First-principles data

AlB2-type TiB2 (P6/mmm)
functional: LDA
mean atomic volume: 8 Å³/atom
experiment: volume = 8.59 Å³/atom (diffraction)